First-principles data

With SevenNet-l3i5 (machine-learned potential), we obtain for BiRuO$_{3}$ (R3c) a bulk modulus of 138 GPa.

With DFT (PBEsol), we obtain for Si$_{3}$C$_{2}$Ge (Cm) (at 6 GPa) an atomic volume of 12.5 Å³ per atom.

With PET-MAD-S 1.6 (machine-learned potential), we obtain for BaCaTi$_{2}$O$_{6}$ (Amm2) (-1% biaxial strain in the (001) plane) an atomic volume of 12.1 Å³ per atom.

Calculations on WMo$_{3}$O$_{12}$ (Pm) (+0.5% biaxial strain in the (001) plane) with r2SCAN+rVV10 yield a hole effective mass (harmonic mean over directions) of 1.758 mₑ.

Calculations on B2NP (P-6m2) with PET-OMat-S (machine-learned potential) (remark: doubtful: it includes the strain energy of another functional's geometry) yield a ΔH$_{f}$ of 0.13 eV atom⁻¹.

Calculations on Cr2NF (R-3m) with DFT (PBEsol) (remark: doubtful) yield a mass per unit volume of 5.578 g/cm3, a ⟨d$_{NN}$⟩ of 1.905 Å, a lattice parameter along the a axis of 2.869 Å, a lattice parameter c of 17.17 Å and an avg. NN distance at the Cr site (4 neighbors) of 1.911 Å.

Calculations on polar orthorhombic HfO$_{2}$ (Pca2$_{1}$) (-2% uniaxial strain along [100]) with DFT (PBEsol) yield a distance from Hf to its farthest first-shell neighbor of 2.210 Å and an average Poisson strain of 0.548 %.

With MS2, we obtain for ScYN2 (P3m1) (on the lattice of ScInN2) a theoretical band-gap energy of 3.05 eV.

Calculations on Co$_{2}$NiCu$_{2}$ (P3m1) (-0.75% uniaxial strain along [0001]) with DFT (PBEsol) yield an average Poisson strain of 0.175 %.

With PET-MAD-S 1.6+D3(BJ) (machine-learned potential), we obtain for wurtzite CdS (P63mc) (remark: without LO-TO splitting) a highest Γ-point phonon frequency of 306 1/cm. In experiments on CdS (F-43m), the highest zone-centre phonon is 246 cm⁻¹ (film, 4.1 nm, 100 K, in situ resonant Raman).

Calculations on Nb$_{5}$Co$_{11}$ (P4mm) with DFT (PBEsol) yield a ΔH$_{f}$ of -0.12 eV atom⁻¹.

Calculations on ZrSiC$_{2}$ (P3m1) (+1.6% biaxial strain in the (0001) plane) with DFT-LDA yield an electron band mass of 0.73 mₑ.

Calculations on CoNiAl$_{2}$ (Pmm2) with PET-MAD-S 1.6 (machine-learned potential) yield an atomic volume of 12.0 Å³ per atom.

Calculations on RuCo$_{4}$Ni$_{2}$ (Cm) (+1.6% biaxial strain in the (010) plane) with DFT-LDA yield a magnetic moment per atom of 0.98 Bohr magnetons per atom.

With DFT (PBE), we obtain for BiOCl (P4/nmm) (on the lattice of YOCl) an electron band mass of 0.34 mₑ.

With PET-OMat-S (machine-learned potential), we obtain for GaAlAs2 (P3m1) a ΔH$_{f}$ of -0.40 eV atom⁻¹.